{"formula": "monoclinic Be2F3I", "sg": "Cm", "xc": "r²SCAN+D3(BJ)", "remark": "doubtful", "directional harmonic mean hole mass ⟨1/mh*⟩⁻¹ [m0]": 2.004}
{"formula": "zinc-blende ZnSe", "case": "started as zinc blende", "xc": "PET-MAD-S 1.6 (machine-learned potential)", "energy difference ΔE vs. the rock salt (B1) structure [meV per atom]": -327.1}
{"formula": "crystalline borazine (BH2N)", "xc": "HSE06+D3(BJ)", "average volume per atom [A^3/atom]": 9.4, "lab value": "volume 10.14 Å³/atom (diffraction)"}
{"formula": "zinc-blende ZnPo", "xc": "DFT (LDA)", "heat of formation [eV/atom]": 0.04}